DFT results

| formula | symmetry | system | functional | calculated VBM–CBM gap [eV] | measured |
|---|---|---|---|---|---|
| orthorhombic Pd$_{4}$BiAs$_{3}$ | #44 | - | HSE12s | 0.0 | - |
| KRbSnI6 | Pc | - | HSE06@PBE | 1.5 | - |
| Ti3V2N4 | C2/m | (001) surface, 6.2 Å film | HSE | 0.0 | - |
| orthorhombic Zr$_{2}$TiCo$_{2}$Si$_{3}$ | #36 | - | HSE12s | 0.0 | - |
| tetragonal Nb$_{3}$In | #123 | (110) surface plane, slab thickness = 12.0 Å | LDA | 0.0 | bulk Nb3In (Pm-3n): band gap 0 eV (a metal, no gap) |
| Cu8Sb | I4/mmm | - | r2SCAN+SOC | 0.0 | - |
| orthorhombic Nb$_{2}$Sn$_{3}$ | #64 | (001) surface plane, slab thickness = 10.6 Å | HSE | 0.0 | - |
| La2Au4Ag3 | Fmmm | (001) surface, 21.7 Å film | r²SCAN | 0.0 | - |